- InGaTe2 (R3m): MACE-MPA-0+D3(BJ) (machine-learned potential) G_VRH 16.43 GPa, Young's modulus (Voigt–Reuss–Hill average) 40.86 GPa, c11 61.71 GPa, c12 22.83 GPa, c13 10.77 GPa, c33 37.93 GPa
- FeCo3 (Pmmm): PET-OMat-S (machine-learned potential) formation energy per atom 0.02 eV/atom
- Zr₂Nb₄C₃N₃ (P3m1), (10-10) plane strained biaxially by -1.2%: SevenNet-0 (machine-learned potential) E_strain 4.155 meV/atom, average in-plane normal stress (+ tensile, − compressive) -4.780 GPa
- TaPbSe₂ (P-6m2), under uniaxial strain of -3% in the [11-20] direction: LDA volume 22.8 Å^3/atom [experimental value: unstrained TaPbSe2 (P-6m2): volume = 23.96 Å³/atom (diffraction)]